Simulation summary

compound; space group; case; measured; method; calculated bandgap [eV]
MoTaNbC3; P-3m1; -; -; HSE06; 0.00
tetragonal Si4C3Ge; I-42m, no. 121; -; -; SCAN0; 1.65
hexagonal Hf2ScN; P63/mmc, no. 194; -1.2% uniaxial strain along [11-20]; -; PBEsol; 0.00
Ca3WO6; C2/m; -1.5% uniaxial strain along [100]; unstrained Ca3WO6 (P21/c): band gap 3.6 eV (powder, diffuse reflectance); N12-SX; 4.83
tetragonal CaNiGa6; P4/mmm, no. 123; on the lattice of CaAuGa6; -; r²SCAN; 0.00
orthorhombic zinc orthotitanate (Zn2TiO4); Imma, no. 74; on the lattice of Zn2HfO4; unstrained Zn2TiO4 (cubic inverse spinel, Fd-3m): optical gap 3.44 eV (direct Tauc plot, phase assigned within multiphase powder, diffuse reflectance Tauc plot); BLYP; 1.67
calcium oxide (CaO); -; -3% biaxial strain in the (111) plane; unstrained CaO (Fm-3m): band gap 6.9 eV (direct, from optical data); HSE06; 5.17
rock-salt CdS; Fm-3m; -; CdS (hexagonal (greenockite)): band gap 2.42 eV (direct); sX-LDA; 0.97
trigonal Rh2CuAl9; P-3m1, no. 164; -; -; HSE12s; 0.00
tetragonal ScTi2TaO8; I-4m2, no. 119; -; -; HSE06; 4.32
orthorhombic YWO4; Cmmm, no. 65; -; -; mBEEF; 0.00
CsAgPbF6; P312; on the lattice of CsNaPbF6; -; HSE06; 2.87
tetragonal lanthanum aluminum germanide (LaAlGe); I41md, no. 109; -; band gap 0 eV (body-centred tetragonal, LaPtSi type, metallic, no gap); optB86b-vdW; 0.00
CsInW2O8; P-3m1; -; -; HSE06; 6.40
rhombohedral Cd5S3Te2; R3m, no. 160; -; CdS0.6Te0.4 (alloy): optical gap 1.54 eV (film, direct allowed transition, Tauc plot); GAM; 0.00
BaMg2AgGe; I4mm; -; -; HSE06; 0.00